compound; space group; system; theory; remark; result; observed
L10 CoPt; P4/mmm; +1% uniaxial strain along [001]; r2SCAN; -; "DOS within ~0.2 eV of EF 0.742 states/eV per atom; average electron speed at the Fermi level 4.682 10⁵ m/s; spin polarization near the Fermi level -59.98 %; maximum local spin moment 2.165 μ_B; strain energy per atom 0.973 meV atom⁻¹; σ (uniaxial, tension positive) 2.036 GPa"; CoPt (P4/mmm): ordered moment 1.7 μB (for Co, on a powder)
Sc6Al2CN; Fm-3m, no. 225; +1.2% strain applied along the [111] axis; r²SCAN+rVV10; -; "DOS within ~0.2 eV of EF 0.316 states/eV per atom; strain energy per atom 1.630 meV atom⁻¹; σ (uniaxial, tension positive) 2.545 GPa"; -
V4ZnC2Sb; P-6m2; -; PBEsol; -; "DOS within ~0.2 eV of EF 0.795 states/eV per atom; GH 83.95 GPa; isotropic Young's modulus in the Voigt–Reuss–Hill (VRH) scheme 215.4 GPa; elastic stiffness c11 278.7 GPa; elastic stiffness c12 108.4 GPa; elastic stiffness c13 117.9 GPa"; -
Ba2TiMnSe6; P-3m1, no. 164; ε_biax = +0.75% in the (0001) plane; r²SCAN+SOC; not the ground state; "DOS within ~0.2 eV of EF 0.232 states/eV per atom; maximum local spin moment 3.291 μ_B; maximum absolute site-resolved orbital moment m_orb 0.029 μ_B"; -
RuPdSi2; P4/mmm, no. 123; -; HSEsol; -; "DOS within ~0.2 eV of EF 0.258 states/eV per atom; average electron speed at the Fermi level 7.429 10⁵ m/s"; -
ZrWC; P-62m, no. 189; -; HSE12+SOC; -; DOS within ~0.2 eV of EF 0.358 states/eV per atom; -
NbPd; Pmma, no. 51; -; r2SCAN; -; "DOS within ~0.2 eV of EF 0.907 states/eV per atom; average electron speed at the Fermi level 3.921 10⁵ m/s; GH 37.50 GPa; isotropic Young's modulus in the Voigt–Reuss–Hill (VRH) scheme 106.0 GPa; Poisson's ratio νH in the Hill approximation 0.414; polycrystalline P-wave velocity 4.987 km/s"; -
HfTaW4; Cmmm, no. 65; -; r2SCAN; -; "DOS within ~0.2 eV of EF 0.610 states/eV per atom; polarization-averaged intraband plasma energy 5.683 eV; product of resistivity and electron mean free path, averaged over directions 9.973 10⁻¹⁶ Ω m²"; -
D022 VNi3; -; +1.6% strain applied along the [001] axis; LDA; -; "DOS within ~0.2 eV of EF 0.665 states/eV per atom; average electron speed at the Fermi level 2.795 10⁵ m/s; strain energy per atom 2.063 meV atom⁻¹; σ (uniaxial, tension positive) 3.745 GPa"; -
IrNi4Zn5; P4/mmm, no. 123; -; HISS; -; DOS within ~0.2 eV of EF 0.258 states/eV per atom; -
A15 Ta3Au; -; -; r2SCAN; -; DOS within ~0.2 eV of EF 1.387 states/eV per atom; -
Ti2W3C2N3; P3m1; -; r2SCAN; -; "DOS within ~0.2 eV of EF 0.266 states/eV per atom; spin polarization near the Fermi level -70.18 %; maximum local spin moment 0.448 μ_B"; -
YNi2B2C; I4/mmm, no. 139; ε_biax = -2.4% in the (100) plane; r2SCAN; -; "DOS within ~0.2 eV of EF 0.433 states/eV per atom; polarization-averaged intraband plasma energy 4.686 eV; product of resistivity and electron mean free path, averaged over directions 10.69 10⁻¹⁶ Ω m²; strain energy per atom 11.33 meV atom⁻¹; mean in-plane stress (negative in compression) -7.754 GPa"; unstrained YNi2B2C (I4/mmm): plasma energy 4.25 eV (reflectance and EELS)
LiIn2BiS2; I-4m2, no. 119; -; HSE06; -; DOS within ~0.2 eV of EF 0.114 states/eV per atom; -
B8 AlP; -; -; PBEsol; -; "DOS within ~0.2 eV of EF 0.181 states/eV per atom; average electron speed at the Fermi level 5.724 10⁵ m/s"; -
Ti2NiAg; P4/mmm, no. 123; lattice fixed to that of Sc2NiAg; r2SCAN; -; "DOS within ~0.2 eV of EF 0.981 states/eV per atom; average electron speed at the Fermi level 2.574 10⁵ m/s; spin polarization near the Fermi level 6.62 %; maximum local spin moment 0.919 μ_B; polarization-averaged intraband plasma energy 3.824 eV; ωp (basal plane) 3.608 eV"; -